L12 SnPt3 [Pm-3m, no. 221] was studied in optB88-vdW, where its cell volume per atom equals 17 Å³ per atom. Experimentally, it has a volume of 16.00 Å³/atom (diffraction). Within PBE+D3, SnPbO2 [P4mm, no. 99] (uniaxially strained by +2% along [001]) is found to have a lowest optical phonon frequency at Γ (imaginary shown as negative) of 94.07 cm-1. AlGa5Sb6 [C222, no. 21] (-4.5% (001) biaxial strain, out-of-plane dimension fixed) was studied in DFT (PBE), where its mean nearest-neighbour distance equals 2.611 angstrom, its min. Al–1NN distance equals 2.619 angstrom and its longest Al bond length in the first coordination shell equals 2.619 angstrom. Within PBE0@PBE, ZrSrO3 [P4mm, no. 99] (pressurized to 9 GPa) is found to have a theoretical Eg (direct) of 6.337 eV. IrPt2TiSi4 [Pm] was studied in DFT (PBE), where its average DOS within approximately ±0.2 eV of the Fermi level equals 0.360 states/eV per atom. Within GW (G0W0@LDA), 3C-SiC is found to have a theoretical Eg (direct) of 5.674 eV. In experiments on SiC (F-43m), the smallest direct gap is 6.0 eV (3C, 298 K). Ga2In4P3As3 [Cm, no. 8] (uniaxially strained by -1.5% along [001]) was studied in DFT (PBEsol), where its cell volume per atom equals 25 Å³ per atom. CuAu-type Ga0.5In0.5P was studied in DFT (PBEsol), where its ρ_calc equals 4.521 g/cm^3, its mean nearest-neighbour distance equals 2.417 angstrom, its a-axis length equals 3.988 angstrom, its c-axis lattice parameter equals 5.692 angstrom and its average of the 4 shortest interatomic distances from the In site equals 2.522 angstrom.